## wurtzite ZnTe (P6<sub>3</sub>mc)
DFT (PBE) results
mean atomic volume: 29.4 Å3/atom
lab value: volume = 27.59 Å³/atom (diffraction)

## MoReS4 (P-6m2)
PBE+D3(BJ) results
mean atomic volume: 17.0 Å3/atom